Computed values

tetragonal As$_{2}$Ba$_{2}$Mn$_{4}$Te$_{3}$ in I4/mmm; HSE; calculated least direct gap: 1.45 eV
monoclinic Br$_{2}$CuO$_{2}$Pb$_{2}$ in P2$_{1}$/m; r2SCAN+rVV10; largest atomic moment: 0.53 μB; magnetisation: 0.00 T; lead of parallel spins over the best other order: -121 meV per magnetic atom
cubic Ir$_{2}$LuU in Fm-3m; r²SCAN; volume: 19.5 Å³/atom
hexagonal AgBaSn in P6$_{3}$/mmc; r²SCAN; magnetic moment: 0.08 μB/atom
SrLa2Al2O7 in I4mm; r2SCANh; magnetic moment: 0.00 μB/atom
tetragonal Ga$_{5}$Hf$_{2}$Zn in P4/mmm; GGA-PBE; bulk modulus: 98 GPa
rhombohedral NiO$_{3}$Rh in R-3; r²SCAN; lead of parallel spins over the best other order: 71.4 meV per magnetic atom
Na2BiAuO4 in C2/m; r²SCAN; bulk modulus: 53 GPa
CsGdPt6B2 in P6/mmm; r²SCAN; magnetic moment: 0.00 μB/atom
monoclinic ClPdS in C2/m; HSE; calculated band gap: 1.62 eV
tetragonal BIrLa in P4/nmm; GGA-PBE; density: 9.29 g/cm³; energy above competing phases: 155 meV/atom; cohesive energy: 6.47 eV/atom; states at Fermi level: 0.80 per eV per atom
α-O$_{4}$Sr$_{2}$V in I4/mmm; r2SCAN+U+rVV10; magnetic moment: 0.00 μB/atom
monoclinic AlBO$_{3}$ in C2/c; r2SCAN0; formation energy: -2.98 eV/atom
rhombohedral FeO$_{7}$ReSi in R3; r2SCAN+U; density: 3.81 g/cm³
hexagonal CuGeTi in P6$_{3}$mc; r²SCAN; calculated band gap: 0.00 eV
Sc4Ni3Ge4 in C2/m; r²SCAN; volume: 16.1 Å³/atom
LiB3O5 in Cmc21; r²SCAN; density: 3.01 g/cm³; energy above competing phases: 111 meV/atom; cohesive energy: 6.29 eV/atom [measured: LiB3O5 (Pna21): density = 2.47 g/cm³ (single crystal, X-ray density, X-ray diffraction)]
rhombohedral CsO$_{12}$V$_{3}$Zr$_{2}$ in R-3c; GGA-PBEsol; volume: 17.1 Å³/atom
cubic Cs$_{2}$ILaO$_{6}$ in Fm-3m; r2SCAN+rVV10; volume: 16.4 Å³/atom
orthorhombic AgF$_{5}$Fe$_{2}$O in Amm2; r2SCAN+U; calculated least direct gap: 2.11 eV
TlAgS2 in I-42d; HSE; calculated band gap: 0.51 eV [measured: TlAgS2 (phase not stated): band gap = 1.1 eV]
LaNi2Be3 in P6/mmm; r²SCAN; density: 5.88 g/cm³; energy above competing phases: 180 meV/atom; cohesive energy: 4.26 eV/atom; states at Fermi level: 0.71 per eV per atom
tetragonal AuBaFTe in P4/nmm; HSE; calculated band gap: 1.46 eV
monoclinic Cl$_{3}$CrTl in C2/c; r2SCAN+U; largest atomic moment: 3.47 μB; magnetisation: 0.37 T; lead of parallel spins over the best other order: 4 meV per magnetic atom
monoclinic Li$_{2}$Mo$_{2}$O$_{7}$ in C2; r²SCAN; formation energy: -2.19 eV/atom
O1-CoO2 in P-3m1, element: Li; r2SCAN+U; mean voltage of filling it with Li: 4.31 V; capacity on filling it with Li: 274 mAh/g
tetragonal AsTeU in P4/nmm; r²SCAN (remark: the magnetic order is undecided); largest atomic moment: 2.42 μB; magnetisation: 0.38 T; size of the spin polarisation at Fermi level: 82 %; lead of parallel spins over the best other order: 1 meV per magnetic atom [measured: AsTeU (UGeTe type, I4/mmm): ordered moment = 1.6 μB (for U); AsTeU (I4/mmm): saturation moment per atom = 0.43 μB (magnetization)]
triclinic As$_{2}$CuFe$_{2}$H$_{2}$O$_{10}$ in P-1; r2SCAN+U; volume: 11.0 Å³/atom
hexagonal LaTe in P6$_{3}$/mmc; GGA-PBE; magnetic moment: 0.00 μB/atom
tetragonal CaLi$_{2}$S$_{4}$Si in I-42m; r2SCAN+rVV10; formation energy: -1.53 eV/atom
rhombohedral Ba$_{2}$Ce$_{2}$O$_{11}$U$_{3}$ in R-3m; r2SCAN+U; formation energy: -3.52 eV/atom
triclinic As$_{4}$BGe$_{3}$Ir in P1; HSE; calculated band gap: 1.67 eV